Al2PSb in P3m1, at 2 GPa
functional: DFT-PBEsol
remark: doubtful
average lattice thermal conductivity at 300 K: 20.12 W m⁻¹ K⁻¹
κ_lat ⊥ c at 300 K: 23.42 W m⁻¹ K⁻¹
lattice thermal conductivity parallel to c (300 K): 13.51 W m⁻¹ K⁻¹
κ_l,avg (300 K, no isotope scattering): 20.27 W m⁻¹ K⁻¹

wurtzite zinc telluride in P63mc, external pressure of 6 GPa
functional: DFT-PBEsol
remark: doubtful
average lattice thermal conductivity at 300 K: 12.48 W m⁻¹ K⁻¹
κ_lat ⊥ c at 300 K: 12.19 W m⁻¹ K⁻¹
κ_l,avg (300 K, no isotope scattering): 13.06 W m⁻¹ K⁻¹
measured: ZnTe (F-43m) at ambient pressure: thermal conductivity = 18 W/(m K) (300 K), thermal conductivity = 0.18 W/(cm K) (300 K, lattice part)

cubic boron monophosphide
functional: DFT-PBEsol
average lattice thermal conductivity at 300 K: 504.0 W m⁻¹ K⁻¹
κ_l,avg (300 K, no isotope scattering): 564.0 W m⁻¹ K⁻¹
measured: thermal conductivity = 490 W/(m K)

B1 lead monoselenide
functional: DFT-PBEsol
average lattice thermal conductivity at 300 K: 1.951 W m⁻¹ K⁻¹
κ_l,avg (300 K, no isotope scattering): 1.961 W m⁻¹ K⁻¹
measured: thermal conductivity = 0.017 W/(cm K), or 1.7 W/(m K) (298 K, lattice part)

Al1 As4 B3 in P-43m
functional: DFT-PBEsol
average lattice thermal conductivity at 300 K: 102.8 W m⁻¹ K⁻¹
κ_l,avg (300 K, no isotope scattering): 105.1 W m⁻¹ K⁻¹

boron nitride in F-43m
functional: DFT-PBEsol
average lattice thermal conductivity at 300 K: 899.3 W m⁻¹ K⁻¹
κ_l,avg (300 K, no isotope scattering): 1902 W m⁻¹ K⁻¹
measured: thermal conductivity = 7.4 W/(cm K) (zinc blende, 300 K, highest experimentally achieved)

zinc-blende AlAs in F-43m, +2% biaxial strain in the (111) plane
functional: PET-MAD-S 1.6+D3(BJ) (machine-learned potential)
average lattice thermal conductivity at 300 K: 85.67 W m⁻¹ K⁻¹
κ_lat ⊥ c at 300 K: 85.67 W m⁻¹ K⁻¹
lattice thermal conductivity parallel to c (300 K): 85.67 W m⁻¹ K⁻¹
κ_l,avg (300 K, no isotope scattering): 85.67 W m⁻¹ K⁻¹
measured: unstrained AlAs (F-43m): thermal conductivity = 84 W/(m K) (bulk, approximate value), thermal conductivity = 0.8 W/(cm K) (300 K); unstrained AlAs (sphalerite, F-43m): thermal conductivity = 84 W/(m K) (300 K)

La2O2Se in P-3m1, +0.75% uniaxial strain along [0001]
functional: PET-MAD-S 1.6 (machine-learned potential)
average lattice thermal conductivity at 300 K: 8.134 W m⁻¹ K⁻¹
κ_lat ⊥ c at 300 K: 8.547 W m⁻¹ K⁻¹
lattice thermal conductivity parallel to c (300 K): 7.310 W m⁻¹ K⁻¹
κ_l,avg (300 K, no isotope scattering): 8.300 W m⁻¹ K⁻¹

cubic BAs in F-43m, +3% biaxial strain in the (001) plane
functional: PET-OMat-S (machine-learned potential)
average lattice thermal conductivity at 300 K: 890.4 W m⁻¹ K⁻¹
κ_lat ⊥ c at 300 K: 908.1 W m⁻¹ K⁻¹
lattice thermal conductivity parallel to c (300 K): 854.9 W m⁻¹ K⁻¹
κ_l,avg (300 K, no isotope scattering): 999.8 W m⁻¹ K⁻¹
measured: unstrained BAs (zincblende, F-43m): thermal conductivity = 1260 W/(m K) (single crystal, 298 K, isotopically pure 10B, highest of many spots, time-domain thermoreflectance), thermal conductivity = 1200 W/(m K) (single crystal, two-step CVT growth)

Al4AsSb3 in P-4m2
functional: PET-MAD-S 1.6 (machine-learned potential)
remark: doubtful
average lattice thermal conductivity at 300 K: 34.05 W m⁻¹ K⁻¹
κ_lat ⊥ c at 300 K: 36.59 W m⁻¹ K⁻¹
lattice thermal conductivity parallel to c (300 K): 28.98 W m⁻¹ K⁻¹
κ_l,avg (300 K, no isotope scattering): 34.79 W m⁻¹ K⁻¹

alpha-quartz silicon(IV) oxide in P3121, (0001) in-plane biaxial strain of +1.5%
functional: PET-MAD-S 1.6 (machine-learned potential)
average lattice thermal conductivity at 300 K: 4.756 W m⁻¹ K⁻¹
κ_lat ⊥ c at 300 K: 3.937 W m⁻¹ K⁻¹
lattice thermal conductivity parallel to c (300 K): 6.396 W m⁻¹ K⁻¹
κ_l,avg (300 K, no isotope scattering): 4.766 W m⁻¹ K⁻¹
measured: unstrained SiO2 (low quartz, P3121): thermal conductivity = 10 W/(m K) (single crystal, along c, 298 K); unstrained SiO2 (quartz, P3121): thermal conductivity = 7.1 W/(m K) (approximate value for rock-forming mineral); unstrained SiO2 (α-quartz, P3121): thermal conductivity = 6.23 W/(m K) (single crystal, in the basal plane, 323 K)

NaMgAs in P4/nmm
functional: PET-OMat-S (machine-learned potential)
average lattice thermal conductivity at 300 K: 1.863 W m⁻¹ K⁻¹
κ_lat ⊥ c at 300 K: 2.203 W m⁻¹ K⁻¹
lattice thermal conductivity parallel to c (300 K): 1.183 W m⁻¹ K⁻¹
κ_l,avg (300 K, no isotope scattering): 1.895 W m⁻¹ K⁻¹

ordered BeSe0.5S0.5 in P-4m2, 1:1 superlattice
functional: PET-OMAD-S (machine-learned potential)
average lattice thermal conductivity at 300 K: 86.56 W m⁻¹ K⁻¹
κ_lat ⊥ c at 300 K: 96.70 W m⁻¹ K⁻¹
lattice thermal conductivity parallel to c (300 K): 66.30 W m⁻¹ K⁻¹
κ_l,avg (300 K, no isotope scattering): 119.0 W m⁻¹ K⁻¹

MgGeN2 in P3m1, +0.8% biaxial strain in the (0001) plane
functional: PET-MAD-S 1.6 (machine-learned potential)
average lattice thermal conductivity at 300 K: 49.52 W m⁻¹ K⁻¹
κ_lat ⊥ c at 300 K: 53.71 W m⁻¹ K⁻¹
lattice thermal conductivity parallel to c (300 K): 41.13 W m⁻¹ K⁻¹
κ_l,avg (300 K, no isotope scattering): 54.90 W m⁻¹ K⁻¹

N2 Sr2 Zn1 in I4/mmm
functional: PET-OMat-S (machine-learned potential)
average lattice thermal conductivity at 300 K: 4.679 W m⁻¹ K⁻¹
κ_lat ⊥ c at 300 K: 4.129 W m⁻¹ K⁻¹
lattice thermal conductivity parallel to c (300 K): 5.781 W m⁻¹ K⁻¹
κ_l,avg (300 K, no isotope scattering): 4.764 W m⁻¹ K⁻¹

wurtzite zinc monoxide in P63mc, (0001) in-plane biaxial strain of +3.6%
functional: PET-MAD-S 1.6 (machine-learned potential)
average lattice thermal conductivity at 300 K: 43.56 W m⁻¹ K⁻¹
κ_lat ⊥ c at 300 K: 42.52 W m⁻¹ K⁻¹
lattice thermal conductivity parallel to c (300 K): 45.62 W m⁻¹ K⁻¹
κ_l,avg (300 K, no isotope scattering): 47.26 W m⁻¹ K⁻¹
measured: unstrained ZnO (P63mc): thermal conductivity = 0.6 W/(cm K), thermal conductivity = 54 W/(m K) (single crystal, along c, 300 K); unstrained ZnO (wurtzite, P63mc): thermal conductivity = 60 W/(m K) (in the basal plane)